{"formula": "rhombohedral GeSe", "sg": "R3m", "xc": "HSE06", "computed least direct gap [eV]": 0.65, "computed band gap with spin-orbit coupling [eV]": 0.65, "lab value": "GeSe (Pnma): smallest direct gap 1.15 eV (single crystal, room-temperature absorption), band gap 1.08 eV (indirect)"}
{"formula": "orthorhombic TiCuSbS4", "sg": "Pnma", "xc": "r²SCAN+rVV10", "computed least direct gap [eV]": 0.56}
{"formula": "TbTiTaN4", "sg": "Pbca", "xc": "r²SCAN+rVV10", "remark": "4f levels left out", "computed least direct gap [eV]": 0.26}
{"formula": "monoclinic InCoTeO5", "sg": "P21/c", "xc": "r²SCAN+U+rVV10", "computed least direct gap [eV]": 1.65}
{"formula": "SrNb2S6", "sg": "P-31m", "case": "no spin", "xc": "r2SCAN", "computed least direct gap [eV]": 1.30}
{"formula": "orthorhombic Sr2SeO5", "sg": "Pnma", "case": "spin polarization neglected", "xc": "r2SCAN", "computed least direct gap [eV]": 1.45}
{"formula": "Mo2Si2O7", "sg": "P21/c", "xc": "r²SCAN+U", "computed least direct gap [eV]": 4.03}
{"formula": "tetragonal BeV2O6 (beryllium vanadium oxide)", "sg": "P43212", "xc": "HSE06", "computed least direct gap [eV]": 4.30, "density [g/cm³]": 2.43, "energy above competing phases [meV/atom]": -30}
{"formula": "cubic Zr-Ir-Bi compound ZrIrBi", "sg": "F-43m", "xc": "HSE06", "computed least direct gap [eV]": 0.91}
{"formula": "orthorhombic PbB4O7", "sg": "Pmn21", "xc": "r²SCANh", "computed least direct gap [eV]": 6.26, "computed band gap with spin-orbit coupling [eV]": 4.99, "density [g/cm³]": 5.89, "energy above competing phases [meV/atom]": -54, "lab value": "density 5.85 g/cm³"}
{"formula": "Mo(NH3)4O(OH)·2H2O", "sg": "Cm", "xc": "HSE06", "computed least direct gap [eV]": 2.29}
{"formula": "orthorhombic SmCrS3 (samarium chromium sulfide)", "sg": "Pnma", "xc": "r2SCAN", "remark": "4f levels left out", "computed least direct gap [eV]": 0.65}
{"formula": "monoclinic ZnSr2GeS5", "sg": "P21/c", "xc": "r2SCAN", "computed least direct gap [eV]": 2.61}
{"formula": "YPdRuO5", "sg": "Pnma", "xc": "r2SCAN", "computed least direct gap [eV]": 0.41}
{"formula": "monoclinic ordered Cs0.4K0.2Li0.4I", "sg": "C2/m", "xc": "HSE06", "computed least direct gap [eV]": 4.82, "computed band gap with spin-orbit coupling [eV]": 4.52}
{"formula": "Hg2XeF6", "sg": "Cmce", "xc": "HSE06", "computed least direct gap [eV]": 2.42}
{"formula": "triclinic Gd3Y13O23 (gadolinium yttrium oxide)", "sg": "P1", "xc": "HSE06", "computed least direct gap [eV]": 1.72}
{"formula": "monoclinic Ga2O5Se", "sg": "C2/m", "xc": "r²SCAN+rVV10", "computed least direct gap [eV]": 3.85}
{"formula": "tetragonal TlGaSe2 (thallium gallium selenide)", "sg": "I-4m2", "xc": "HSE06", "computed least direct gap [eV]": 1.74, "computed band gap with spin-orbit coupling [eV]": 1.03, "lab value": "TlGaSe2 (monoclinic, C2/c): band gap 1.95 eV (indirect)"}
{"formula": "hexagonal VO (vanadium oxide)", "sg": "P63/mmc", "xc": "HSE06", "computed least direct gap [eV]": 3.40, "density [g/cm³]": 5.65, "lab value": "VO (Fm-3m): density 5.76 g/cm³ (288 to 298 K)"}
{"formula": "triclinic Al2WO5 (aluminum tungsten oxide)", "sg": "P-1", "xc": "HSE06", "computed least direct gap [eV]": 2.28, "density [g/cm³]": 6.03}
{"formula": "orthorhombic ordered Na0.8Li0.2H", "sg": "Immm", "xc": "HSE06", "computed least direct gap [eV]": 4.92}
{"formula": "Te2S5", "sg": "P2/c", "xc": "r²SCAN+rVV10", "computed least direct gap [eV]": 0.87}
{"formula": "orthorhombic La2MoO5 (lanthanum molybdenum oxide)", "sg": "Pnma", "xc": "r2SCAN", "computed least direct gap [eV]": 0.91}